Calculated properties

MACE-MPA-0 (machine-learned potential) predicts that Co2Al5 in R-3m has a mean atomic volume of 13.9 Å³/atom. In experiments on Co2Al5 (P63/mmc), the volume is 13.67 Å³/atom (diffraction).